| Compound | Space group | Case | Theory | Remark | Result | lab value |
|---|---|---|---|---|---|---|
| AgCuMgSiTe<sub>4</sub> | I-4 | - | r2SCAN+rVV10 | - | κ<sub>L</sub> along the highest-κ direction at 300 K (r2SCAN, BTE) 2.48 W/(m·K) | - |
| Hg<sub>2</sub>SiTe<sub>4</sub> | I-4 | - | r2SCAN+rVV10 | - | κ<sub>L</sub> along the highest-κ direction at 300 K (r2SCAN, BTE) 1.30 W/(m·K) | - |
| AgZnInTe<sub>3</sub> | I-42d | temperature: 300 | r2SCAN | - | κ<sub>L</sub> along the highest-κ direction at 300 K (r2SCAN, BTE) 2.39 W/(m·K); κ<sub>L</sub> (avg., isotopically pure, 300 K, r2SCAN-BTE) 2.25 W/(m·K); four-phonon scattering fraction for heat-carrying modes at 300 K from the Boltzmann transport equation with r2SCAN 22.9 %; MFP below which phonons contribute 50% of κ<sub>lat</sub> at 300 K (r²SCAN, BTE) 112.9 nm; r2SCAN-BTE κ<sub>l</sub> ∥ a at 300 K 2.39 W/(m·K); lattice thermal cond. κ<sub>latt</sub> ∥ b (T = 300 K, r2SCAN, Boltzmann eq.) 2.39 W/(m·K) | - |
| AcAs | Fm-3m | - | r2SCAN | - | κ<sub>L</sub> along the highest-κ direction at 300 K (r2SCAN, BTE) 10.07 W/(m·K) | - |
| zinc telluride (ZnTe) | - | temperature: 300 | r2SCAN+rVV10 | - | κ<sub>L</sub> along the highest-κ direction at 300 K (r2SCAN, BTE) 20.55 W/(m·K); κ<sub>L</sub> (avg., isotopically pure, 300 K, r2SCAN-BTE) 21.49 W/(m·K); four-phonon scattering fraction for heat-carrying modes at 300 K from the Boltzmann transport equation with r2SCAN 26.8 %; MFP below which phonons contribute 50% of κ<sub>lat</sub> at 300 K (r²SCAN, BTE) 451.9 nm; r2SCAN-BTE κ<sub>l</sub> ∥ a at 300 K 20.55 W/(m·K); lattice thermal cond. κ<sub>latt</sub> ∥ b (T = 300 K, r2SCAN, Boltzmann eq.) 20.55 W/(m·K) | thermal conductivity 18 W/(m K) (300 K) |
| ilmenite-type LiAsO3 | R-3 | - | r2SCAN+rVV10 | - | κ<sub>L</sub> along the highest-κ direction at 300 K (r2SCAN, BTE) 29.38 W/(m·K) | - |
| CdSb2 | I4122 | - | r2SCAN+rVV10 | - | κ<sub>L</sub> along the highest-κ direction at 300 K (r2SCAN, BTE) 2.50 W/(m·K) | - |
| In2AlN3 | Cm | temperature: 300 | r2SCAN | - | κ<sub>L</sub> along the highest-κ direction at 300 K (r2SCAN, BTE) 61.88 W/(m·K); κ<sub>L</sub> (avg., isotopically pure, 300 K, r2SCAN-BTE) 49.98 W/(m·K); four-phonon scattering fraction for heat-carrying modes at 300 K from the Boltzmann transport equation with r2SCAN 5.0 %; MFP below which phonons contribute 50% of κ<sub>lat</sub> at 300 K (r²SCAN, BTE) 288.7 nm; r2SCAN-BTE κ<sub>l</sub> ∥ a at 300 K 44.30 W/(m·K); lattice thermal cond. κ<sub>latt</sub> ∥ b (T = 300 K, r2SCAN, Boltzmann eq.) 61.88 W/(m·K) | - |
| Ca<sub>3</sub>Ga<sub>2</sub>N<sub>4</sub> | C2/c | - | r2SCAN | - | κ<sub>L</sub> along the highest-κ direction at 300 K (r2SCAN, BTE) 5.66 W/(m·K) | - |
| indium(II) sulfide (InS) | Pnnm | - | r2SCAN | - | κ<sub>L</sub> along the highest-κ direction at 300 K (r2SCAN, BTE) 8.80 W/(m·K) | - |
| BaAgP | P63/mmc | - | r2SCAN+rVV10 | - | κ<sub>L</sub> along the highest-κ direction at 300 K (r2SCAN, BTE) 4.35 W/(m·K) | - |
| BeTe | F-43m | - | r2SCAN | - | κ<sub>L</sub> along the highest-κ direction at 300 K (r2SCAN, BTE) 77.62 W/(m·K); lattice thermal conductivity enhancement on isotopic purification at 300 K (r2SCAN) 98.0 % | - |
| Sc<sub>2</sub>CS | P6<sub>3</sub>/mmc | temperature: 300 | r2SCAN | without scattering by electrons | κ<sub>L</sub> along the highest-κ direction at 300 K (r2SCAN, BTE) 17.35 W/(m·K); κ<sub>L</sub> (avg., isotopically pure, 300 K, r2SCAN-BTE) 16.40 W/(m·K); r2SCAN-BTE κ<sub>l</sub> ∥ a at 300 K 17.35 W/(m·K); lattice thermal cond. κ<sub>latt</sub> ∥ b (T = 300 K, r2SCAN, Boltzmann eq.) 17.35 W/(m·K); lattice thermal conductivity along the c axis at 300 K (BTE, r2SCAN) 13.83 W/(m·K) | - |
| RbEr<sub>2</sub>CuS<sub>4</sub> | Cmcm | - | r2SCAN | - | κ<sub>L</sub> along the highest-κ direction at 300 K (r2SCAN, BTE) 4.95 W/(m·K) | - |
| ordered MgTe<sub>0.2</sub>Se<sub>0.8</sub> | I-4m2 | - | r2SCAN+rVV10 | - | κ<sub>L</sub> along the highest-κ direction at 300 K (r2SCAN, BTE) 13.49 W/(m·K) | - |
| Li<sub>2</sub>ZnSiTe<sub>4</sub> | I-42m | - | r2SCAN | - | κ<sub>L</sub> along the highest-κ direction at 300 K (r2SCAN, BTE) 6.96 W/(m·K) | - |